Cd3ZnTe4 (I-42m) by DFT (r2SCAN) -> average volume per atom 33.4 Å^3/atom
CuBeGaSe3 (Cm) by HSE06+D3 -> average volume per atom 19.5 Å^3/atom
HfTi2 (P6/mmm) by revTPSS -> average volume per atom 18.5 Å^3/atom
Rh7As (Fm-3m) by DFT (r2SCAN) -> average volume per atom 13.8 Å^3/atom
Ti4O (R-3) by DFT (r2SCAN) -> average volume per atom 14.3 Å^3/atom
SrGa2Ge2O8 (C2/c) by DFT (r2SCAN) -> average volume per atom 15.0 Å^3/atom; vs experiment: SrGa2Ge2O8 (P21/c): volume 14.68 Å³/atom (diffraction)
Pb2P2Se6 (P2_1/c) by r2SCAN+rVV10 -> average volume per atom 26.0 Å^3/atom
Ba15MoP48 (P1), treated as non-magnetic by r2SCAN+rVV10 -> average volume per atom 24.7 Å^3/atom